Calculated properties

crystal & space group & case & functional & remark & result & measured \\
\hline
Pb$_2$Al$_2$Ba$_3$ & Immm, No. 71 & - & rVV10 & doubtful: it includes the strain energy of another functional's geometry & energy of formation -0.4 eV per atom & - \\
Li3Pb & Fm-3m & - & PBE & - & bulk modulus 26 GPa & - \\
SnS$_2$ & - & atomically thin sheet & PBE0@PBE & - & computed smallest direct gap 3.420 eV & - \\
AlBNP & P3m1, No. 156 & -3% biaxial strain in (0001), no Poisson relaxation & HSE06@PBE & - & computed smallest direct gap 2.256 eV & - \\
NbSn2S4Se2 & P3m1 & - & PBE+D3(BJ) & - & energy of formation -0.6 eV per atom & - \\
RbI & P6$_3$/mmc, No. 194 & at 1 GPa, starting from the wurtzite structure & GW (G₀W₀@PBE) & - & computed smallest direct gap 5.956 eV & RbI (Fm-3m) at ambient pressure: band gap = 5.8 eV \\
HfPtSe2Te2 & Pm & - & PBE+D3(BJ) & - & density of states within about 0.2 eV of the Fermi level 0.246 states/eV per atom & - \\
GaCdS$_2$Cl & P2/m, No. 10 & - & r2SCAN & - & lattice constant a 4.312 Å; lattice constant b 3.495 Å; lattice constant c 7.807 Å; density 4.039 g/cm³; mean distance to the nearest neighbour 2.470 Å; β of the conventional cell 100.1 ° & - \\
zinc-blende HfC & - & - & PBE & - & mean electron mass 0.46 electron masses & - \\
SnSc$_3$C & Pm$\bar{3}$m, No. 221 & - & PBEsol & - & volume 18 Å³ per atom & - \\
Cr$_3$W$_2$Ta$_3$N$_4$ & P4mm, No. 99 & +1.2% (001) biaxial strain & PBE & - & density of states within about 0.4 eV of the Fermi level 0.403 states/eV per atom; energy relative to the unstrained cell 6.872 meV/atom; mean in-plane stress, positive in tension 7.979 GPa & - \\
V$_5$Cs$_4$O$_{12}$ & P$\bar{3}$m1, No. 164 & - & PBE+U & - & largest spin moment on one atom 2.600 μB & - \\
ordered Si$_{0.5}$Ge$_{0.25}$Sn$_{0.25}$ & P$\bar{4}$m2, No. 115 & -2.4% (001) biaxial strain & PBE & - & lowest optical phonon at the zone centre (negative if imaginary) 77.77 cm⁻¹ & - \\
Sn$_2$Ge$_2$SeTe$_3$ & Cm, No. 8 & - & PBEsol & doubtful: the gap is so narrow that the bands may be inverted & hole mass (harmonic mean over directions) 0.319 m_e & - \\
BiSb$_3$S$_6$ & R3m, No. 160 & - & r2SCAN+D3(BJ) & doubtful: it includes the strain energy of another functional's geometry & energy of formation -0.3 eV per atom & - \\
Mg$_4$CGe & P4/mmm, No. 123 & - & SevenNet-l3i5 (machine-learned potential) & - & energy of formation 0.1 eV per atom & - \\
B2 WMo & Pm-3m & - & rSCAN & doubtful: it includes the strain energy of another functional's geometry & energy relative to the Ama2 structure -93.88 meV/atom & - \\
TiPbO$_3$ & Amm2, No. 38 & - & HSE06 & - & computed band gap 3.3 eV & - \\
TiGeO4 & P-421m & - & PBE & - & computed smallest direct gap 1.507 eV & - \\
SrB$_{12}$Si & P4/mmm, No. 123 & - & SevenNet-l3i5 (machine-learned potential) & - & volume 10 Å³ per atom & - \\
SnTi$_2$Pb$_3$O$_9$ & Cm, No. 8 & -3% [001] uniaxial strain & PBE & - & lattice constant a 11.09 Å; lattice constant b 5.518 Å; lattice constant c 7.105 Å; density 7.603 g/cm³; mean distance to the nearest neighbour 2.021 Å; shortest distance from Ti to its first shell of neighbours 1.739 Å & - \\
WHfAg$_2$S$_6$ & R3, No. 146 & - & rev-vdW-DF2 & - & computed smallest direct gap 0.569 eV & - \\
AlTaO4 & P21 & - & LDA & - & computed band gap 2.9 eV & - \\
Ni$_3$PtFe$_8$ & P$\bar{3}$m1, No. 164 & -1.5% [0001] uniaxial strain & PBEsol & - & net moment 1.9 μB per atom & - \\
HgMgSe2 & P63mc & - & PBEsol & - & energy of formation -0.7 eV per atom & - \\
Cu$_2$Ca$_3$O$_4$Cl$_2$ & I4/mmm, No. 139 & +1.2% [001] uniaxial strain & PBE & - & density of states within about 0.4 eV of the Fermi level 0.147 states/eV per atom; energy relative to the unstrained cell -0.017 meV/atom; uniaxial stress, positive in tension 0.207 GPa & - \\
CuMg$_2$O$_3$ & Immm, No. 71 & - & MACE-MPA-0 (machine-learned potential) & - & energy of formation -1.9 eV per atom & - \\
CuAu-ordered Ga2AsP & P-4m2 & - & GFN1-xTB (tight binding) & without LO-TO splitting & top optical phonon 296 cm⁻¹ & - \\
ordered W$_{0.5}$Mo$_{0.5}$O$_3$ & Cmm2, No. 35 & starting from Cmm2 polymorph 1 & SCAN & - & energy of formation -2.2 eV per atom & - \\
Cu$_7$Ni & C2/m, No. 12 & - & PBE & doubtful: it includes the strain energy of another functional's geometry & energy of formation 0.0 eV per atom & - \\
TiSrO$_2$ & R3m, No. 160 & - & MACE-MPA-0 (machine-learned potential) & - & lowest optical phonon at the zone centre (negative if imaginary) 105.2 cm⁻¹ & - \\
Hg$_3$Pb$_2$S$_5$ & I$\bar{4}$m2, No. 119 & - & LDA & - & mean electron mass 0.29 electron masses & - \\